## Cu4SnSiS6 (space group Cm), -3.6% biaxial strain in the (001) plane
TASK results
computed band gap: 0.81 eV
lab value: unstrained Cu2Sn0.5Si0.5S3 (alloy, Cc): band gap = 1.4 eV